Simulation summary

Al2 B1 P3 (P3m1, no. 156) (with the lattice vectors of Ga2BP3) was studied in rev-vdW-DF2, where its hole mass (harmonic mean over directions) equals 0.348 m_e.

ordered Hf0.25Ti0.75N (P4/mmm, no. 123) (ε_biax = +1% in the (001) plane) was studied in PBE, where its lattice constant a equals 3.106 Å, its lattice constant c equals 8.623 Å, its density equals 7.548 g/cm³, its mean distance to the nearest neighbour equals 2.106 Å, its shortest distance from Hf to its first shell of neighbours equals 2.196 Å and its longest distance from Hf to its first shell of neighbours equals 2.200 Å.

Within PBE+U, Co1 Cu2 F5 (C2/c, no. 15) is found to have an energy of formation of -1.86 eV per atom.

Se (P3121) was studied in PBE (remark: doubtful: it relaxed to a cell whose proportions differ from the given one's by over 8%), where its elastic constant C33 equals 72.54 GPa, its elastic constant C44 equals 14.57 GPa, its Poisson's ratio (Hill average) equals 0.197, its longitudinal speed of sound in a polycrystal equals 2.147 km/s, its transverse speed of sound in a polycrystal equals 1.319 km/s and its elastic Debye temperature equals 141.0 K. In the lab, it shows a C33 of 74.1 GPa, a C44 of 14.9 GPa (hexagonal, single crystal, 300 K), a Poisson's ratio of 0.27 (trigonal, isotropic value calculated from elastic data), a longitudinal speed of sound of 3350 m/s, or 3.35 km/s (293 K) and a Debye temperature of 150 K (hexagonal, low-temperature value). In the lab, Se (amorphous) shows a transverse speed of sound of 0.96 km/s (290 K).

Within PBE+D3, Cd1 O3 Sn1 (R32, no. 155) (ε_biax = +1% in the (11-20) plane) is found to have a volume of 13.6 Å³ per atom.

NiAl2 (C2/m) (-2.25% biaxial strain in the (001) plane) was studied in EAM (force field), where its volume equals 12.8 Å³ per atom.

Within WC, PdSi2 (I4/mcm) is found to have a density of states within about 0.2 eV of the Fermi level of 0.365 states/eV per atom.

Mn1 O7 Sb2 Zn1 (C2, no. 5) (+1.6% [010] uniaxial strain, lateral dimensions fixed) was studied in SevenNet-0 (machine-learned potential), where its energy relative to the unstrained cell equals 0.844 meV/atom and its uniaxial stress, positive in tension equals 1.121 GPa.

Co (Fm-3m) was studied in r²SCAN, where its net moment equals 1.86 μB per atom. In experiments on it, the saturation moment per atom is 1.7 μB (close-packed cubic).

Within MACE-MPA-0 (machine-learned potential), Ag1 B1 O2 (I-42d, no. 122) is found to have an energy of formation of -1.50 eV per atom.

Ge2 O6 Sn1 (C222, no. 21) was studied in rigid-ion Morse (force field), where its volume equals 19.2 Å³ per atom.

Within PBE, C1 Co1 Fe2 Mo3 (Fd-3m, no. 227) is found to have a volume of 12.0 Å³ per atom.

Pt1 Se2 Ta1 Te2 (Pm, no. 6) was studied in PBE+D3(BJ), where its density equals 9.413 g/cm³, its mean distance to the nearest neighbour equals 2.631 Å, its lattice constant a equals 6.131 Å, its lattice constant b equals 3.680 Å, its lattice constant c equals 6.170 Å and its β of the conventional cell equals 90.17 °.

Within PBEsol, NiO (P42/mnm) is found to have a computed band gap of 0.00 eV. Measurements on NiO (rock salt, Fm-3m) find a band gap of 3.7 eV.

As2 In3 Sb1 (P3m1, no. 156) was studied in PBEsol, where its density equals 5.619 g/cm³, its mean distance to the nearest neighbour equals 2.665 Å, its lattice constant a equals 4.409 Å, its lattice constant c equals 10.81 Å and its mean distance from the In site to its 4 nearest neighbours equals 2.703 Å.

Ge2 O6 Ti1 (C2, no. 5) (uniaxial strain ∥ [001]: -3%) was studied in PBEsol, where its energy relative to the unstrained cell equals 2.603 meV/atom and its uniaxial stress, positive in tension equals -1.581 GPa.

Within PBE, Br3 Cs1 Pb1 (Amm2, no. 38) (uniaxial strain ∥ [010]: +2.4%) is found to have a hole mass (harmonic mean over directions) of 0.221 m_e. In the lab, unstrained Br3 Cs1 Pb1 (Pnma) shows a hole mass of 0.26 m_e (angle-resolved photoelectron spectroscopy).

Within PBEsol, Ni (Fm-3m, no. 225) is found to have a density of states within about 0.2 eV of the Fermi level of 1.648 states/eV per atom, a mean Fermi velocity of 2.845 10⁵ m/s, a spin polarisation near the Fermi level of -79.27 %, a largest spin moment on one atom of 0.616 μB and an energy relative to the bcc structure of -104.1 meV/atom. When it is measured, the ordered moment is 0.62 μB (for Ni, neutron scattering).

YbPd2Pb2 (I4/mmm) was studied in r²SCAN (remark: 4f levels left out), where its computed band gap equals 0.00 eV.

Within LDA, S1 Se1 W1 (P-6m2, no. 187) (P-6m2 configuration, 35% heteroatomic pairs) (remark: doubtful: it includes the strain energy of another functional's geometry) is found to have an energy relative to the P3m1 order of 0.586 meV/atom.

In7AlP2As6 (Pm) (at 6 GPa) was studied in LDA, where its volume equals 24.2 Å³ per atom.

Within PBE+D3(BJ), Ag1 Bi1 In1 (Imm2, no. 44) (+2% [010] uniaxial strain, lateral dimensions fixed) (remark: doubtful) is found to have an energy relative to the unstrained cell of 1.929 meV/atom.

Within LDA, Ga4 Sr1 (I4/mmm, no. 139) is found to have a density of states within about 0.2 eV of the Fermi level of 0.204 states/eV per atom.

LiPtInGa (F-43m) was studied in PET-OMAD-S (machine-learned potential), where its energy of formation equals -0.54 eV per atom.

Within PBEsol, ordered Hf0.6Ti0.4N (R-3m, no. 166) (uniaxial strain ∥ [0001]: +1%) is found to have a lattice constant a of 3.107 Å, a lattice constant c of 38.10 Å, a density of 10.97 g/cm³, a mean distance to the nearest neighbour of 2.184 Å, a shortest distance from N to its first shell of neighbours of 2.156 Å and a longest distance from N to its first shell of neighbours of 2.243 Å.

Within PBE+U, Gd4 Si5 Zn3 (P-6m2, no. 187) is found to have a largest spin moment on one atom of 6.950 μB.

CoCuAl2 (P4/mmm) was studied in LDA, where its density of states within about 0.2 eV of the Fermi level equals 0.536 states/eV per atom, its mean Fermi velocity equals 4.265 10⁵ m/s and its largest spin moment on one atom equals 0.000 μB.

Within PBE, fcc Cu (ε_biax = -1.5% in the (110) plane) is found to have a density of 8.928 g/cm³, a mean distance to the nearest neighbour of 2.530 Å, a shortest distance from Cu to its first shell of neighbours of 2.530 Å, a longest distance from Cu to its first shell of neighbours of 2.612 Å and a strain normal to the (110) plane of 1.710 %. Experiment gives unstrained Cu (Fm-3m) a density of 8.89 g/cm³ (rolled).

Within MACE-MPA-0 (machine-learned potential), ordered Mg0.8Hg0.2O (R-3m, no. 166) (remark: without LO-TO splitting) is found to have a top optical phonon of 581 cm⁻¹.

Ba2ZrTiO6 (P4/mmm) (-1% uniaxial strain along [001]) was studied in PBEsol (remark: doubtful), where its hole mass (harmonic mean over directions) equals 1.270 m_e.

Within SevenNet-0 (machine-learned potential), BaTiO3 (Pm-3m) (on the lattice of SrTiO3) is found to have a shear modulus (Hill average) of 115.8 GPa, a Young's modulus (Hill average) of 295.2 GPa, an elastic constant C11 of 370.9 GPa, an elastic constant C12 of 142.0 GPa and an elastic constant C44 of 116.7 GPa. Experiment gives unstrained BaTiO3 (P4mm) a shear modulus of 37 GPa (298 K). Experiment gives unstrained BaTiO3 (cubic, Pm-3m) a Young's modulus of 120 GPa (ceramic, above Tc), a C11 of 214 GPa, a C12 of 140 GPa and a C44 of 108 GPa (single crystal, paraelectric phase).

Al1 Ga3 N7 Sc3 (Cm, no. 8) was studied in PBEsol, where its computed smallest direct gap equals 1.265 eV.